DFT results

- Sn5Se6 (R-3m): optB86b-vdW cell volume per atom 27 A^3/atom
- ilmenite NaSbO3 (R-3): optB86b-vdW cell volume per atom 13 A^3/atom; vs measured: volume = 12.92 Å³/atom (diffraction)
- TlBr2 (Pnna): optB86b-vdW cell volume per atom 36 A^3/atom; vs measured: volume = 36.14 Å³/atom (diffraction)
- 1T-SiTe2: rev-vdW-DF2 cell volume per atom 28 A^3/atom
- CdAl4As4Se (R3m): r2SCAN cell volume per atom 24 A^3/atom
- SnAs (Pm-3m): r2SCAN cell volume per atom 23 A^3/atom
- Y4ThN5 (I4/mmm): r2SCAN cell volume per atom 15 A^3/atom
- Mo3Se3I (R-3): r2SCAN+rVV10 cell volume per atom 23 A^3/atom
- TiSn2O4 (Pbam), spin polarisation off: r2SCAN+rVV10 cell volume per atom 15 A^3/atom
- antiperovskite La3AlN (Pm-3m): r2SCAN+rVV10 cell volume per atom 26 A^3/atom
- ordered Mg0.5Zn0.5Te0.5Se0.5 (R3m): r2SCAN+rVV10 cell volume per atom 27 A^3/atom
- Cu3Au-type LiAu3: r2SCAN cell volume per atom 16 A^3/atom; vs measured: volume = 15.68 Å³/atom (diffraction)
- Ti3CBi (Cmcm): r2SCAN+rVV10 cell volume per atom 16 A^3/atom
- SmNi2Sb2 (P4/nmm): r2SCAN+rVV10 cell volume per atom 19 A^3/atom
- Ca3Al2O6 (R-3c): r2SCAN cell volume per atom 14 A^3/atom; vs measured: Ca3Al2O6 (Pm-3m): volume = 13.43 Å³/atom (diffraction)
- K3Ta(O2)4 (I-42m): r2SCAN cell volume per atom 15 A^3/atom